DFT results

With PET-OMat-S (machine-learned potential), we obtain for Fe_Co in intermetallic Mn2CoAl (P4mm) (1 of 8 replaced) a substitution energy of 0.4 eV.
Calculations on Ga2Ag2Mg2Se5I (P1) (small pair separation) with r²SCAN+SOC (remark: doubtful: it includes the strain energy of another functional's geometry) yield an interaction energy of the pair (negative for attraction) of -0.780 eV.
With r2SCAN meta-GGA, we obtain for intermetallic SrCa3Au6Ag2 (F222) (remark: doubtful: the cell and its end members may not have kept one structure) an energy of mixing from Sr2Au3Ag and Ca2Au3Ag in the Fmmm structure of 6.164 meV/atom.
With HSE12, we obtain for an intermetallic Fe3Ga2(10-11) slab (R-3m) (t_film = 13.5 Å) (remark: doubtful: it includes the strain energy of another functional's geometry) a surface energy of 1.2 J/m2.
Calculations on Sb_Se (site 3 of 4) in tantalum ruthenium selenide (Ta3RuSe8) (Cm) (1 of 16 replaced) with HSE06 hybrid DFT (remark: doubtful: the cells may differ in a second way, such as a distortion that only some of them made, so their differences needn't come from the stated change) yield a density of states within about 0.4 eV of the Fermi level of 0.271 states/eV per atom.
With SevenNet-l3i5 (machine-learned potential), we obtain for YGaF6 (Fm-3m) a bulk modulus of 91 GPa.
Calculations on a GaB2P3(100) slab (Imm2) (t_film = 10.1 Å) with GGA-PBEsol yield a surface energy of 1.2 J/m2.
With r2SCAN meta-GGA, we obtain for Ni2Ge (P63/mmc) a lattice constant a of 3.979 Å and a lattice constant c of 5.036 Å. In the lab, it shows a = 3.95, c = 5.04 Å (NiAs type).
Calculations on Ta_Ti in tin titanium oxide (Sn2TiO4) (P4_2/mbc) (1 of 4 replaced) with GGA-PBEsol (remark: doubtful: the cell isn't fully relaxed) yield a calculated widest gap near the Fermi level of 1.159 eV and a calculated gap between filled and empty levels of 0.000 eV. In the lab, Sn2TiO4 (P42/mbc) shows an optical gap of 1.5 eV (roughly, the onset of the photovoltage, at an unstated temperature, by surface photovoltage spectroscopy, on a powder).
With HSE06 hybrid DFT, we obtain for Al_Zn (site 2 of 3) in magnesium cadmium zinc oxide (Mg4CdZn3O8) (P3m1) (1 of 12 replaced) a calculated widest gap near the Fermi level of 1.672 eV and a calculated gap between filled and empty levels of 0.000 eV.
Calculations on an intermetallic Mo6Ni7(10-11) slab (R-3m) (t_film = 4.0 Å) with DFT-LDA (remark: doubtful: it includes the strain energy of another functional's geometry) yield a surface energy of 3.4 J/m2.
Calculations on RhNi2Te6 (P-31m) with r²SCAN+rVV10 yield a volume of 23 Å³/atom.